Simulation summary

## Hf₃V₈Sn in P3m1
r²SCAN results
calculated band gap with spin-orbit coupling: 0.00 eV

## PtV2S6 in C2/m
HSE results
calculated band gap with spin-orbit coupling: 0.00 eV

## HfZrAl₆ in I4mm
r²SCAN results
calculated band gap with spin-orbit coupling: 0.00 eV

## YAu₇Ga₅ in Imm2
r²SCAN results
calculated band gap with spin-orbit coupling: 0.00 eV

## Y₈Pt₃PTe₄ in R3̄m
r2SCAN+rVV10 results
calculated band gap with spin-orbit coupling: 0.00 eV

## Hf₆GaP₂ in P6̄2m
r²SCAN results
calculated band gap with spin-orbit coupling: 0.00 eV

## SrCaAuZn in Amm2
r²SCAN results
calculated band gap with spin-orbit coupling: 0.00 eV

## Ba₃SnP₃ in Pnma
r2SCAN+rVV10 results
calculated band gap with spin-orbit coupling: 0.00 eV

## RhIr4 in I4/m
r²SCAN results
calculated band gap with spin-orbit coupling: 0.00 eV

## NiCuSb in F4̄3m
r²SCAN results
calculated band gap with spin-orbit coupling: 0.00 eV

## YTa₂Ga₄ in I4/mmm
r²SCAN results
calculated band gap with spin-orbit coupling: 0.00 eV

## Rb₂K₂Hg₂O in C2/m
HSE results
calculated band gap with spin-orbit coupling: 0.00 eV

## Au₂Sb in C2/m
r²SCAN results
calculated band gap with spin-orbit coupling: 0.00 eV

## BaBi2CuS4 in Cmcm
HSE results
calculated band gap with spin-orbit coupling: 0.00 eV

## Ni₂₁Pt₂B₆ in Fm3̄m
r²SCAN results
calculated band gap with spin-orbit coupling: 0.00 eV

## LaSbP2 in Cm
HSE results
calculated band gap with spin-orbit coupling: 0.00 eV

## Ba₂Au₄In₃Bi in P4̄m2
r²SCAN results
calculated band gap with spin-orbit coupling: 0.00 eV

## Sr₃GaBi in C2/m
HSE results
calculated band gap with spin-orbit coupling: 0.00 eV

## BaHf15O31 in P1
HSE results
calculated band gap with spin-orbit coupling: 4.91 eV

## Rh₂PdSb in I4/mmm
r²SCAN results
calculated band gap with spin-orbit coupling: 0.00 eV

## Zr2Ta3Si4 in P21/c
r²SCAN results
calculated band gap with spin-orbit coupling: 0.00 eV

## Ba₂Mg₄In₃Sn in P4̄m2
r²SCAN results
calculated band gap with spin-orbit coupling: 0.00 eV

## HfMnAl₂ in Cmcm
r²SCAN results
calculated band gap with spin-orbit coupling: 0.00 eV

## SiBiP in Pc
HSE results
calculated band gap with spin-orbit coupling: 0.00 eV

## NiIr in R-3m
r²SCAN results
calculated band gap with spin-orbit coupling: 0.00 eV

## ScNb₆Sn₆ in P6/mmm
r²SCAN results
calculated band gap with spin-orbit coupling: 0.00 eV

## Ag3Au4 in I4/mmm
r²SCAN results
calculated band gap with spin-orbit coupling: 0.00 eV

## LaPtZnGa₂ in Imm2
r²SCAN results
calculated band gap with spin-orbit coupling: 0.00 eV

## Na₄PmTm₃Te₈ in R3̄m
r2SCAN+rVV10 results
remark: 4f levels left out
calculated band gap with spin-orbit coupling: 1.14 eV

## CuGaTeSe in R3m
HSE results
calculated band gap with spin-orbit coupling: 0.00 eV
experiment: CuGaTeSe (I-42d): band gap 1.4 eV (film, optical transmittance and reflectance)

## Ca₂RhIr₃P₄ in P4̄m2
HSE results
calculated band gap with spin-orbit coupling: 0.00 eV

## TaVW₄ in P4/mmm
r²SCAN results
calculated band gap with spin-orbit coupling: 0.00 eV